crystal  symmetry  case  theory  remark  result  experimental value
monoclinic CuCo₂Ru  C2/m  -  SevenNet-0 (machine-learned potential)  not the ground state  bulk modulus B 180 GPa  -
PbFeO2  P4/mmm  -  DFT (PBEsol)  -  total magnetic moment per atom 0.78 μB/atom  -
monoclinic MnSbSe₂I  C2/m  +4.5% biaxial strain in the (001) plane, other dimensions held  MACE-MPA-0 (machine-learned potential)  -  elastic strain energy 22.23 meV per atom; average in-plane normal stress (+ tensile, − compressive) 2.464 GPa  -
hexagonal tungsten mononitride  P6₃/mmc  -  PET-OMAD-S (machine-learned potential)  -  formation energy -0.38 eV/atom  WN (phase not stated): formation enthalpy = -24 kJ/mol
trigonal AlIn₂As₃  P3m1  -  r2SCAN meta-GGA  -  lattice constant a 4.215 Å; c 10.34 Å; mass density 5.024 g/cm³; average nearest-neighbor distance ⟨dNN⟩ 2.545 Å  -
tetragonal Al₄CuAu  I422  +1% uniaxial strain along [001]  DFT (PBEsol)  -  volume per atom 16.1 Å³/atom  -
orthorhombic Sr₂OI₂  Cmmm  -  SCAN  -  calculated smallest direct gap 3.319 eV  -
AlB2-type scandium diboride  -  -1.5% uniaxial strain along [1-100]  DFT (PBE)  -  lowest q = 0 optical phonon frequency ν_opt (minus sign if imaginary) 414.0 cm-1  -
RuIr3Si8  C2/m  -  PET-OMat-S (machine-learned potential)  -  formation energy -0.45 eV/atom  -
Sn3In2O6  I4/mmm  -  r2SCAN meta-GGA  -  formation energy -1.11 eV/atom  -
Ni3Fe  Fm-3m  -  DFT (PBEsol)  -  total magnetic moment per atom 1.09 μB/atom  Ni3Fe (Pm-3m): saturation moment per atom = 1.183 μB (magnetic induction)
tetragonal AgLiClBr  P4/mmm  +1.2% biaxial strain in the (100) plane  MACE-MPA-0 (machine-learned potential)  without LO-TO splitting  top zone-centre optical mode 134 cm-1  -
trigonal Mo₃TiCN₃  P3m1  -1.6% biaxial strain in the (0001) plane  vdW-DF-cx  -  density of states within about 0.2 eV of the Fermi energy 0.291 states/eV per atom; elastic strain energy 11.87 meV per atom; average in-plane normal stress (+ tensile, − compressive) -12.51 GPa  -
rhombohedral rhenium(VI) chloride  R3̄  at 6 GPa  DFT-LDA  -  total magnetic moment per atom 0.00 μB/atom  -
tetragonal GaIn₂AlAs₄  P4̄2m  +0.8% uniaxial strain along [001]  DFT (PBEsol)  -  lowest q = 0 optical phonon frequency ν_opt (minus sign if imaginary) 47.98 cm-1  -
orthorhombic HfWO₄  Cmmm  at 8 GPa  r2SCAN meta-GGA  -  density of states within about 0.2 eV of the Fermi energy 0.651 states/eV per atom  -
trigonal B₅AlN₆  P31m  -  DFT (PBE)  -  volume per atom 6.7 Å³/atom  -
tetragonal barium trisulfide  P4̄2₁m  -  DFT (PBE)  -  calculated E_gap 1.36 eV  BaS3 (P-421m): band gap = 2.6 eV (film, 295 K, optical transmission)
tetragonal TiCuLi₂NaSe₄  P4̄2m  -3% biaxial strain in the (001) plane, other dimensions held  PET-MAD-S 1.6 (machine-learned potential)  -  elastic strain energy 9.220 meV per atom; average in-plane normal stress (+ tensile, − compressive) -2.135 GPa  -
monoclinic Sn₂Cu₂Ag₃Pd  Pm  -0.5% biaxial strain in the (100) plane  DFT (PBEsol)  -  density of states within about 0.2 eV of the Fermi energy 0.303 states/eV per atom; elastic strain energy 0.465 meV per atom; average in-plane normal stress (+ tensile, − compressive) -0.750 GPa  -
Ag6InSn  P4/mmm  -  DFT-LDA  -  formation energy -0.03 eV/atom  -
β-Si3N4  P63/m  -  mBJ  -  calculated E_gap 5.72 eV  Si3N4 (amorphous): band gap = 5.0 eV (stoichiometric)
monoclinic ordered Cd₀.₇₅Zn₀.₂₅Se  Pm  at 4 GPa  DFT (PBEsol)  -  maximum first-shell Zn–neighbour separation r_max 2.436 Å; volume strain εV -6.154 %  -
hexagonal HgCu₃NiCo₃  P6̄m2  on the lattice of Co3NiCu3Zn  LAK  -  total magnetic moment per atom 0.72 μB/atom  -